Calculated properties

Crystal; Symmetry; System; Theory; Remark; Result; lab value
Na2LaScSeS3; Pm; -; PBEsol; -; static relative permittivity 18; -
CaFeOS; P21; +2.4% biaxial strain in the (100) plane; HISS; -; V/N 18 Å³ per atom; unstrained CaFeOS (P63mc): volume 17.29 Å³/atom (293 K, diffraction)
CsRbHfCl2I4; Cm; -; r2SCAN+D3(BJ); -; heat of formation -1.9 eV atom⁻¹; -
BaPbF4; P4/mmm; -; PBEsol; -; heat of formation -3.1 eV atom⁻¹; -
Ba2LuBiO6; R-3; -; PBEsol; without LO-TO splitting; top zone-centre optical mode 666 cm-1; -
MgMnNi4Au2N2; I4/mmm; -; PBEsol; not the ground state; magnetization M 0.3 μ_B/atom; -
SrGa4O7; C2/c; uniaxial strain ε = +0.75% along [010]; CHGNet 0.3.0 (machine-learned potential); -; V/N 15 Å³ per atom; unstrained SrGa4O7 (C2/c): volume 14.11 Å³/atom (diffraction)
BeO; P42/mnm; +1% uniaxial strain along [110]; Tersoff (force field); without LO-TO splitting; top zone-centre optical mode 1959 cm-1; unstrained BeO (bromellite, P63mc): highest zone-centre phonon 1097 cm⁻¹ (Raman)
Fe5In; P-3m1; -; optB88-vdW; -; heat of formation 0.1 eV atom⁻¹; -
HfTi2Au; P4/mmm; on the lattice of HfZr2Au; r²SCAN; -; "density of states within about 0.2 eV of the Fermi energy 1.090 states/eV per atom; average v_F 2.022 10⁵ m/s"; -
InAl3Sb2P2; P3m1; -; PBEsol; -; lowest optical phonon frequency at Γ (imaginary shown as negative) 38.21 cm-1; -
Lu3YO; Pm-3m; at 0.5 GPa; LDA; -; V/N 21 Å³ per atom; -
TiW2O8; C2/m; -; rVV10; -; heat of formation -2.5 eV atom⁻¹; -
AgPd; I4_1/amd; -; LDA (VWN); -; density of states within about 0.2 eV of the Fermi energy 0.400 states/eV per atom; -
SrVF6; R-3m; (11-20)-plane biaxial strain: +2%; PBEsol; -; magnetization M 0.1 μ_B/atom; -
GeS2; Fdd2; +1.6% uniaxial strain along [010], other dimensions held; r²SCAN; -; lowest optical phonon frequency at Γ (imaginary shown as negative) 35.69 cm-1; -
NaHBrI; Pm; -; rSCAN; doubtful: it includes the strain energy of another functional's geometry; heat of formation -0.9 eV atom⁻¹; -
In2AlN3; I-4m2; (001)-plane biaxial strain: -0.75%; r²SCAN; -; strain perpendicular to the (001) plane 0.919 %; -
CaAl2SnO6; R3; -; DD-r2SCANH; -; theoretical bandgap energy 5.7 eV; -
Rb2KCl3; P-3m1; -; PBEsol; -; θ_D from elastic constants 189.3 K; -
tetragonal perovskite KNbO3; -; uniaxial strain ε = +2% along [001]; r²SCAN; -; "lowest optical phonon frequency at Γ (imaginary shown as negative) -67.40 cm-1; average high-frequency dielectric constant 4.898; long-wavelength refractive index n_∞ averaged over polarisation directions 2.213; optical birefringence (extraordinary minus ordinary) -0.257"; "unstrained KNbO3 (Amm2): electronic permittivity 4.5 (single crystal, at 1060 nm, square of refractive index at 1.06 um); unstrained KNbO3 (amorphous): refractive index 2.119 (barrier layer amorphised by He ion implantation, waveguide mode profiling); unstrained KNbO3 (orthorhombic, Amm2): size of the birefringence 0.1323 (single crystal, at 1064 nm)"
LiBaBi; P4/nmm; -; SevenNet-l3i5 (machine-learned potential); -; heat of formation -0.9 eV atom⁻¹; -
NbW2MoSi8; Cmmm; -; HSE06; -; heat of formation -0.4 eV atom⁻¹; -
Al2CO; I-42d; uniaxial strain ε = -2% along [100]; PBEsol; -; "elastic strain energy 1.103 meV per atom; uniaxial normal stress (compression negative) -1.464 GPa"; -